Computed values

ZrTi5 (P-6m2) by DFT-PBEsol => lattice parameter a 2.941 Å, cell parameter along the c axis 14.11 Å, D_calc 5.192 g/cm³, average nearest-neighbour interatomic distance 2.835 Å, shortest Zr–neighbor distance in the first coordination shell 2.941 Å, maximum distance from Zr to its first-shell neighbors 3.059 Å
gamma-magnesium dihydride, -1% (001) biaxial strain by DFT-PBEsol => electron effective mass m* 0.52 m₀
Pb3ZrTi2O9 (P4mm), +2.25% biaxial strain in the (001) plane by B3LYP => computed Eg (direct) 3.943 eV
PbHgS2 (P3m1) by PET-OMat-S (machine-learned potential) => elastic tensor component C11 49.20 GPa, elastic tensor component C12 29.05 GPa, elastic tensor component C13 26.62 GPa, elastic tensor component C33 45.78 GPa, elastic tensor component C44 -7.45 GPa
In3NPAs (P3m1) by PET-MAD-S 1.6 (machine-learned potential) => elastic tensor component C44 25.76 GPa, Hill-averaged Poisson ratio 0.320, estimated Vickers hardness (empirical correlation) 4.621 GPa, polycrystalline P-wave velocity 4.539 km/s, transverse acoustic velocity vT in polycrystalline form 2.335 km/s, Debye temperature derived from elastic moduli 274.1 K
ordered W0.5Mo0.5Te2, freestanding sheet by PBE0@PBE => electron affinity 3.1 eV
Ge2Bi2S5, sheet by TPSS => computed Eg (direct) 0.889 eV
SnSi6C7 (I-4m2) by DFT-PBE => formation energy -0.1 eV per atom
1T-titanium(IV) selenide (P-3m1) by rev-vdW-DF2 => elastic tensor component C13 15.84 GPa, elastic tensor component C33 48.95 GPa, elastic tensor component C44 17.98 GPa; vs lab value: C33 = 39 GPa, C44 = 14.3 GPa
ordered Si0.5Ge0.5 (P6_3/mmc) by DFT (LDA) => mean atomic volume 18 Å3/atom
Na4ReN2S (P4/mmm) by DFT-PBEsol => formation energy -0.4 eV per atom
In2Ga3AlN6 (Pm), -0.75% biaxial strain in the (001) plane by GFN1-xTB (tight binding) => mean atomic volume 14 Å3/atom
CoNi3Si4 (Pm), +1.5% [100]/[010] shear strain by GFN1-xTB (tight binding) => ΔE vs. the undeformed cell 0.531 meV atom⁻¹, shearing stress 0.850 GPa
TiTaSi4 (P2_1/m), +1% (001) biaxial strain by PET-OMAD-S (machine-learned potential) => ΔE vs. the undeformed cell 1.947 meV atom⁻¹, ⟨σ∥⟩ (tension positive) 2.180 GPa
gold by DFT-PBEsol => DOS near EF (about ±0.2 eV) 0.283 states/eV per atom, average band velocity magnitude at EF 13.39 10⁵ m/s
HfTa2Ge6 (C222), -1% (100) biaxial strain by DFT-r2SCAN => mean atomic volume 16 Å3/atom